* BiRh₄Zr₄Sb₃ (No. 215): vdW-DF3-opt1 volume per atom 20.9 Å^3/atom
* C54 titanium disilicide: r2SCAN+rVV10 volume per atom 13.9 Å^3/atom [expt.: volume 14.14 Å³/atom (diffraction)]
* Hg₂Cd₃Se₃Te₂ (No. 8): N12 volume per atom 31.2 Å^3/atom
* strontium thioaluminate (No. 97): revTPSS volume per atom 23.4 Å^3/atom
* Au₄PdCa (No. 216): HSE06 volume per atom 19.5 Å^3/atom
* Ni2AuCd (P4/mmm), +0.5% uniaxial strain along [100]: PBEsol volume per atom 14.0 Å^3/atom
* Nb2FePtSn2 (I-42d), +1.5% biaxial strain in the (100) plane: r2SCAN+rVV10 volume per atom 19.1 Å^3/atom
* NbZrSc₂Ge₂ (No. 115): HSE06 volume per atom 19.9 Å^3/atom
* Cu₄Hg (No. 87), -2% uniaxial deformation along [110]: SG4 volume per atom 13.1 Å^3/atom
* Zn₂Ag₂Y (No. 139): PET-OMat-S (machine-learned potential) volume per atom 19.7 Å^3/atom
* trigonal magnesium antimonide, +1.5% uniaxial deformation along [0001]: LDA volume per atom 25.6 Å^3/atom [expt.: unstrained Mg3Sb2 (P-3m1): volume 26.18 Å³/atom (diffraction)]
* lanthanum ditelluride (No. 12): r²SCAN volume per atom 37.4 Å^3/atom [expt.: LaTe2 (P4/nmm): volume 31.74 Å³/atom (diffraction)]
* Ti2CGe MAX phase (P63/mmc): HSE06 volume per atom 13.1 Å^3/atom
* CuC2N3 (Cmcm), +2% biaxial strain in the (001) plane: optB88-vdW volume per atom 13.2 Å^3/atom
* TiRh3 (Pm-3m), +1.5% uniaxial strain along [111]: r²SCAN volume per atom 14.1 Å^3/atom [expt.: unstrained TiRh3 (Pm-3m): volume 13.96 Å³/atom (diffraction)]
* Cu₂KSbSe₄ (No. 121): BEEF-vdW volume per atom 28.0 Å^3/atom
* KNa2Au3As2 (R-3m): N12-SX volume per atom 24.4 Å^3/atom
* Li3Cu (Fm-3m): PBEsol volume per atom 14.7 Å^3/atom
* TlCsTeSe₄ (No. 8): r²SCAN volume per atom 33.9 Å^3/atom
* Cu₂SrO₃ (No. 59), -1% uniaxial deformation along [001]: HSE06 volume per atom 13.2 Å^3/atom
* Na3SbS2Se2 (Fmm2): PBEsol volume per atom 24.2 Å^3/atom
* YPt3P (P4mm): r²SCAN volume per atom 17.3 Å^3/atom
* CsMg4P2As (P4/mmm): r2SCANh volume per atom 25.9 Å^3/atom
* Mg₂SeS (No. 115), superlattice, 4/4 stacking: PBEsol volume per atom 24.3 Å^3/atom